DFT results

InAlPAs (P3m1) was studied in r2SCAN, where its K$_{0}$ equals 71 GPa. Within PET-OMat-S (machine-learned potential), alpha-iron is found to have a K$_{0}$ of 123 GPa. Experiment gives it a bulk modulus of 168 GPa. Within PBE, CdZn3SeSTe2 (Cm) is found to have a K$_{0}$ of 48 GPa. Within PBEsol, monoclinic aluminum niobate (C2/m) is found to have a K$_{0}$ of 185 GPa. orthorhombic Ga$_{5}$AlSb$_{6}$ (C222) was studied in PBEsol, where its K$_{0}$ equals 53 GPa. Within MACE-MPA-0+D3(BJ) (machine-learned potential), monoclinic HfPt$_{2}$Se$_{6}$ (C2/m) is found to have a K$_{0}$ of 44 GPa. Within MACE-MPA-0+D3(BJ) (machine-learned potential), monoclinic In$_{8}$AlGaSb$_{10}$ (Cm) is found to have a K$_{0}$ of 47 GPa. orthorhombic Fe$_{3}$CoPdNi (Amm2) was studied in EAM (force field), where its K$_{0}$ equals 146 GPa. Within MACE-MPA-0 (machine-learned potential), monoclinic Mo$_{3}$IrO$_{8}$ (P2/m) is found to have a K$_{0}$ of 210 GPa. cubic Cs$_{2}$SrPbF$_{6}$ (Fm$\bar{3}$m) was studied in PBEsol, where its K$_{0}$ equals 46 GPa. Within AM05, HgTe (F-43m) is found to have a K$_{0}$ of 39 GPa. In experiments on HgTe (F-43m), the bulk modulus is 43 GPa (zincblende). Within MACE-MPA-0 (machine-learned potential), orthorhombic Ta$_{2}$NbCN$_{2}$ (Amm2) is found to have a K$_{0}$ of 284 GPa. Within PET-MAD-S 1.6 (machine-learned potential), tetragonal In$_{5}$P$_{2}$As$_{2}$Sb (I$\bar{4}$m2) is found to have a K$_{0}$ of 56 GPa. tetragonal Zn$_{4}$ZrP$_{2}$As$_{2}$ (P4/mmm) was studied in PBEsol, where its K$_{0}$ equals 85 GPa. Within PBE, tetragonal CsLiCl$_{2}$ (P4/nmm) is found to have a K$_{0}$ of 18 GPa. triclinic Gd$_{4}$Lu$_{3}$ScO$_{12}$ (P$\bar{1}$) was studied in SevenNet-l3i5 (machine-learned potential), where its K$_{0}$ equals 150 GPa. Within PET-OMat-S (machine-learned potential), rhombohedral TiSi$_{4}$C$_{5}$ (R3m) is found to have a K$_{0}$ of 193 GPa. monoclinic NbMo$_{2}$S$_{6}$ (Cm) was studied in GFN1-xTB (tight binding), where its K$_{0}$ equals 50 GPa. Al4AsP3 (P-43m) was studied in GFN1-xTB (tight binding), where its K$_{0}$ equals 70 GPa. Within PET-MAD-S 1.6 (machine-learned potential), Sn2Sc2Te5 (Cm) is found to have a K$_{0}$ of 36 GPa. Within PBE, monoclinic Sc$_{7}$InN$_{8}$ (C2/m) is found to have a K$_{0}$ of 193 GPa. Within MACE-MPA-0+D3(BJ) (machine-learned potential), rhombohedral Lu$_{2}$O$_{3}$ (lutetia) (R$\bar{3}$c) is found to have a K$_{0}$ of 165 GPa. Experimentally, Lu2O3 (Ia-3) has a bulk modulus of 144 GPa (powder, equation of state). SeS (C2) was studied in PBE+D3(BJ), where its K$_{0}$ equals 20 GPa. tetragonal CoNi$_{2}$Cu (P4mm) was studied in PET-OMat-S (machine-learned potential), where its K$_{0}$ equals 184 GPa.